DFT results

[MACE-MPA-0+D3(BJ) (machine-learned potential)] anatase HfO2 (I41/amd), -0.5% biaxial strain in the (001) plane: volume = 14.0 Å³/atom; vs lab value: unstrained HfO2 (P21/c): volume 11.53 Å³/atom (diffraction)
[PBEsol] Cu2Se (F-43m): volume = 15.3 Å³/atom; vs lab value: volume 16.60 Å³/atom (diffraction)
[PBE] Ge2Sn2S3Se (Pm), at 6 GPa: volume = 21.2 Å³/atom
[PET-MAD-S 1.6 (machine-learned potential)] LaPbAlNbO6 (F-43m), -4.5% biaxial strain in the (001) plane: volume = 11.5 Å³/atom
[PBEsol] SrCu2N2 (P2/m), -1.5% biaxial strain in the (010) plane: volume = 13.4 Å³/atom
[PBE] Cs2Ge2Br3I3 (Pmmm): volume = 39.6 Å³/atom
[revTPSS] LaYLu2O6 (Pm), -2% uniaxial strain along [100]: volume = 13.2 Å³/atom
[vdW-DF-cx] low quartz (SiO2): volume = 12.0 Å³/atom; vs lab value: volume 12.54 Å³/atom (diffraction)
[PW91] Rb2PdAgF6 (I4/mmm), -1% uniaxial strain along [001]: volume = 17.1 Å³/atom
[PBE] Pt3NiGe2Si2 (Pm): volume = 15.4 Å³/atom
[GFN1-xTB (tight binding)] InGa5Sc2N8 (P-42m): volume = 11.9 Å³/atom
[PBEsol] BaPbZr2O6 (P4/mmm), -1.6% uniaxial strain along [001]: volume = 14.3 Å³/atom
[PBEsol] Ge2Y2Te5 (P-3m1): volume = 29.9 Å³/atom
[PBE+D3(BJ)] 2H-SnS2: volume = 22.5 Å³/atom
[PBE+D3(BJ)] Sn4Se3S5 (Cm): volume = 23.7 Å³/atom
[MACE-MPA-0+D3(BJ) (machine-learned potential)] YTiAl2O6 (I-42m): volume = 9.6 Å³/atom